DFT results

With B3LYP, we obtain for chalcopyrite ZnGeAs2 in I-42d a volume of 24 Å³/atom. When it is measured, the volume is 22.40 Å³/atom (diffraction). Calculations on NaBa4Sb3O12 in Im-3m with PBE yield a volume of 15 Å³/atom. In experiments on NaBa4Sb3O12 (Im-3m), the volume is 14.18 Å³/atom (298 K, diffraction). Calculations on Co2Si in Pnma with r2SCAN yield a volume of 10 Å³/atom. When it is measured, the volume is 10.89 Å³/atom (diffraction). With vdW-DF-cx, we obtain for Hf3Ge2 in P4/mbm a volume of 18 Å³/atom. Calculations on β-Ga2Se3 in Cc with r²SCAN0 yield a volume of 25 Å³/atom. Experimentally, it has a volume of 24.56 Å³/atom (diffraction). With PBE+D3, we obtain for MnPS3 in C2/m (remark: D3 may have made this false) a volume of 19 Å³/atom. With BEEF-vdW, we obtain for cubic spinel cadmium indate a volume of 15 Å³/atom. As measured, it has a volume of 13.75 Å³/atom (diffraction). With RPBE, we obtain for CsCdAuS2 in Cmme a volume of 33 Å³/atom. As measured, CsCdAuS2 (Cmme) has a volume of 27.93 Å³/atom (diffraction). With rev-vdW-DF2, we obtain for Pt2B in P6_3/mmc a volume of 13 Å³/atom. Calculations on YbAgGe in P-62m with BEEF-vdW yield a volume of 22 Å³/atom. In the lab, YbAgGe (P-62m) shows a volume of 19.81 Å³/atom (diffraction). Calculations on rhombohedral perovskite cesium germanium bromide with r2SCAN yield a volume of 37 Å³/atom. With r²SCAN+D4, we obtain for 1T-SnSe2 in P-3m1 a volume of 27 Å³/atom. Experiment gives it a volume of 25.64 Å³/atom (diffraction).